DFT results

DFT (LDA) run on rutile O2Sn (space group P42/mnm), +1% (001) biaxial strain (remark: without LO-TO splitting) finished: highest zone-center phonon = 728 cm-1 [measured: unstrained O2Sn (P42/mnm): highest zone-centre phonon = 781 cm⁻¹ (Raman)]
MACE-MPA-0 (machine-learned potential) run on ordered Rb0.5K0.5Cl (space group P4/mmm), +0.5% strain applied along the [100] axis finished: energy relative to the unstrained cell = 0.064 meV/atom, uniaxial stress, positive in tension = 0.117 GPa
PET-OMat-S (machine-learned potential) run on Zr3Ge3N8 (space group R-3m) finished: shear modulus (Hill average) = 64.65 GPa, Young's modulus (Hill average) = 173.0 GPa, elastic constant C11 = 267.1 GPa, elastic constant C12 = 144.6 GPa, elastic constant C13 = 113.4 GPa, elastic constant C33 = 321.6 GPa
DFT-PBE run on P2S3Zr3 (space group P-62m), -1.5% strain applied along the [0001] axis finished: volume = 19.7 Å³/atom
DFT (LDA) run on TiO2, sheet finished: ionization potential = 8.64 eV
SCAN run on ordered Ge0.25Sn0.375Si0.375 (space group R3m), under 2 GPa finished: density of states at the Fermi level = 0.022 states/eV per atom
PET-OMat-S+D3(BJ) (machine-learned potential) run on ordered W0.5Mo0.5S2, sheet, uniaxial Δa/a0 = +3.2%, with a the shortest lattice vector finished: energy relative to the unstrained cell = 10.56 meV/atom, uniaxial stress, positive in tension = 3.538 N/m
rVV10 run on HfSTe3W (space group P3m1), cell parameters taken from WMoSTe3 finished: mean distance to the nearest neighbour = 2.730 Å, mean distance from the Hf site to its 6 nearest neighbours = 2.886 Å
DFT-PBE run on Nb2S3Se (space group P-3m1) (remark: doubtful) finished: density of states within about 0.4 eV of the Fermi level = 0.689 states/eV per atom
DFT (LDA) run on ordered Cd0.2Hg0.2Zn0.6S (space group R3m), -1.5% (11-20) biaxial strain finished: hole mass (harmonic mean over directions) = 0.355 m_e, energy relative to the unstrained cell = 3.500 meV/atom, mean in-plane stress, positive in tension = -1.773 GPa
DFT-PBEsol run on CdTe (space group P63/mmc) finished: bulk modulus = 56 GPa [measured: CdTe (cubic ZnS type, F-43m): bulk modulus = 42 GPa (mean cation polyhedral modulus, equals crystal's by symmetry)]
DFT-PBE run on Ta4C3N (space group Pm-3m) (remark: doubtful) finished: density of states within about 0.2 eV of the Fermi level = 0.334 states/eV per atom
DFT-PBE run on C40 CrSi2, +2.4% strain applied along the [0001] axis (remark: without LO-TO splitting) finished: highest zone-center phonon = 451 cm-1 [measured: unstrained CrSi2 (P6422): highest zone-centre phonon = 456 cm⁻¹ (single crystal, 295 K, circularly polarised Raman)]
DFT-r2SCAN run on AuCuIn2Sn4 (space group P-3m1), -2.4% biaxial strain in the (10-10) plane finished: volume = 24.5 Å³/atom
SCAN run on PdCo3 (space group P-6m2) finished: density of states within about 0.2 eV of the Fermi level = 0.723 states/eV per atom, mean Fermi velocity = 3.885 10⁵ m/s, spin polarisation near the Fermi level = -61.80 %, largest spin moment on one atom = 1.916 μB
revTPSS run on HfN3Zr2 (space group P-3m1), +2.4% strain applied along the [11-20] axis finished: density of states within about 0.4 eV of the Fermi level = 0.323 states/eV per atom
DFT-PBEsol run on O6SnSr2Ti (space group Fm-3m), cell parameters taken from Ba2TiSnO6 finished: static dielectric constant = 98.0
GFN1-xTB (tight binding) run on Mo3ReS8 (space group P-6m2) (remark: doubtful: it relaxed to a cell whose proportions differ from the given one's by over 8%) finished: lowest optical phonon at the zone centre (negative if imaginary) = 11.40 cm⁻¹
HSE06@PBE run on wurtzite GaP (space group P63mc), +1.5% uniaxial strain along [1-100] finished: calculated smallest direct gap = 1.983 eV [measured: GaP (wurtzite, P63mc): band gap = 2.13 eV (nanostructure, 4 K)]
HSE06@PBE run on ordered Sn0.25Ge0.25Si0.5O2 (space group P3), +2.4% (0001) biaxial strain finished: calculated smallest direct gap = 5.366 eV
PET-OMAD-S (machine-learned potential) run on Ga2AlBAs4 (space group P3m1) finished: lowest optical phonon at the zone centre (negative if imaginary) = 48.58 cm⁻¹
PBE0 run on ordered PbHf0.5Ti0.5O3 (space group P4/mmm) finished: calculated band gap = 3.54 eV
PBE+D3(BJ) run on B5InN6 (space group P-62m) finished: volume = 10.1 Å³/atom
PET-OMat-S (machine-learned potential) run on ordered ZnS0.875Se0.125 (space group P3m1) finished: formation energy = -0.80 eV/atom
DFT-PBEsol run on ThCr2Si2-type Pd2Sb2Sr finished: volume = 23.2 Å³/atom
DFT-PBE run on AlN2P, sheet, -0.8% equibiaxial in-plane strain finished: mean distance to the nearest neighbour = 1.716 Å, height between the outermost atoms = 3.636 Å, shortest distance from P to its first shell of neighbours = 1.641 Å, longest distance from P to its first shell of neighbours = 1.765 Å
AM05 run on cubic HfO3Pb finished: calculated smallest direct gap = 2.447 eV [measured: HfO3Pb (perovskite, Pbam): band gap = 3.4 eV (optical measurement)]
DFT-r2SCAN run on ordered MoS1.75Se0.25 (space group P3m1), -1.5% (0001) biaxial strain finished: calculated band gap = 0.78 eV
GW (G₀W₀@PBE) run on CdI2-type HfS2 finished: calculated band gap = 1.72 eV [measured: band gap = 2.01 eV (CdI2-type layered hexagonal, single crystal, 300 K, optical absorption)]
DFT-r2SCAN run on B1 NY finished: calculated band gap = 0.59 eV [measured: band gap = 1.5 eV]
DFT-PBEsol run on stannite Cu2MnSnS4 (space group I-42m), +1.5% biaxial strain in the (100) plane finished: magnetic moment = 0.61 μB/atom [measured: unstrained Cu2MnSnS4 (I-42m): saturation moment per atom = 0.5875 μB (in a saturating field, 1.4 K, vibrating-sample magnetometry)]
DFT-PBE run on CaF6Pt (space group R-3) (remark: without LO-TO splitting) finished: highest zone-center phonon = 596 cm-1